Calculated properties

tetragonal ordered In0.25Al0.75As (P-4m2), germanium substitutional on arsenic (site 1 of 5), dopant: Ge, 3.12%
functional: HISS
calculated largest eigenvalue gap in the neighborhood of the Fermi level: 1.116 eV
calculated E_LUMO − E_HOMO: 0.000 eV
largest local spin magnetic moment μ_spin: 0.266 Bohr magnetons

powellite (CaMoO4), palladium substitutional on molybdenum, 1 in every 4 substituted
functional: B1WC
remark: doubtful
calculated largest eigenvalue gap in the neighborhood of the Fermi level: 2.135 eV
measured: undoped CaMoO4 (I41/a): band gap = 3.87 eV (powder, optical band gap)

GeS2 (Fdd2), B substituting for Ge (site 1 of 2), 1 in 12
functional: r²SCAN
calculated largest eigenvalue gap in the neighborhood of the Fermi level: 2.424 eV
calculated E_LUMO − E_HOMO: 0.205 eV
measured: undoped GeS2 (amorphous): optical gap = 3.2 eV (298 K, approximate)

orthorhombic MgZn4S4Se (Imm2), lithium substitutional on magnesium, 1 in every 5 substituted
functional: PBEsol+D3
calculated largest eigenvalue gap in the neighborhood of the Fermi level: 2.199 eV
calculated E_LUMO − E_HOMO: 0.000 eV

Li3BrI2 (Imm2), Te substituting for I, 1 in 18
functional: GGA-PBEsol
calculated largest eigenvalue gap in the neighborhood of the Fermi level: 2.986 eV
calculated E_LUMO − E_HOMO: 0.442 eV

wurtzite-derived MgGeN2, silver substitutional on magnesium, 1 in every 8 substituted
functional: GW (G₀W₀@r²SCAN)
calculated largest eigenvalue gap in the neighborhood of the Fermi level: 2.030 eV
calculated E_LUMO − E_HOMO: 0.800 eV
measured: MgGeN2 (Pna21): band gap = 4.28 eV (film, optical transmittance)

alpha-NiMoO4, ruthenium substitutional on nickel (site 1 of 2), 1 in every 4 substituted
functional: DD-RSH-CAM
calculated largest eigenvalue gap in the neighborhood of the Fermi level: 2.732 eV
calculated E_LUMO − E_HOMO: 2.732 eV
cell spin magnetic moment: 6 Bohr magnetons
largest local spin magnetic moment μ_spin: 1.825 Bohr magnetons
measured: undoped NiMoO4 (C2/m): band gap = 2.2 eV

Mg4Zn11CdSe16 (I-4m2)
functional: r²SCAN0
calculated largest eigenvalue gap in the neighborhood of the Fermi level: 3.534 eV
calculated E_LUMO − E_HOMO: 3.534 eV

orthorhombic Ca2GeS4 (Ama2)
functional: DFT-LDA
calculated largest eigenvalue gap in the neighborhood of the Fermi level: 2.363 eV
calculated E_LUMO − E_HOMO: 2.363 eV

trigonal BaCu2GeS4 (P3121), neutral copper-site vacancy, calculated in a cell of 24 atoms
functional: r²SCAN
remark: doubtful: the moment doesn't fit the electron count, so bands are partly filled on this k-mesh
calculated largest eigenvalue gap in the neighborhood of the Fermi level: 1.683 eV
calculated E_LUMO − E_HOMO: 0.000 eV
measured: undoped BaCu2GeS4 (P3121): band gap = 2.47 eV (powder)

monoclinic NiTeO4 (P21/c)
functional: PBE0-1/3
calculated largest eigenvalue gap in the neighborhood of the Fermi level: 4.529 eV
calculated E_LUMO − E_HOMO: 4.529 eV
largest local spin magnetic moment μ_spin: 1.789 Bohr magnetons

InAlTe3 (Cc)
functional: TASK
calculated largest eigenvalue gap in the neighborhood of the Fermi level: 1.573 eV
calculated E_LUMO − E_HOMO: 1.573 eV

monoclinic NaHf2VF11 (C2/m), chlorine substitutional on fluorine (site 1 of 5), 1 in every 22 substituted
functional: r²SCANh
calculated largest eigenvalue gap in the neighborhood of the Fermi level: 3.408 eV
calculated E_LUMO − E_HOMO: 3.132 eV
cell spin magnetic moment: 6 Bohr magnetons
largest local spin magnetic moment μ_spin: 2.443 Bohr magnetons

CuAlTe2 (I-42d)
functional: PBE0
calculated largest eigenvalue gap in the neighborhood of the Fermi level: 2.785 eV
calculated E_LUMO − E_HOMO: 2.785 eV
measured: band gap = 2.06 eV

triclinic La2W2O9, arsenic substitutional on tungsten (5-fold site), 1 in every 4 substituted
functional: r²SCAN+rVV10
remark: doubtful
calculated largest eigenvalue gap in the neighborhood of the Fermi level: 2.235 eV

Bi2InFeO6 (R3), neutral O vacancy (4-fold site), 30-atom cell
functional: HSE
calculated largest eigenvalue gap in the neighborhood of the Fermi level: 1.504 eV
calculated E_LUMO − E_HOMO: 1.504 eV
cell spin magnetic moment: 15 Bohr magnetons
largest local spin magnetic moment μ_spin: 4.191 Bohr magnetons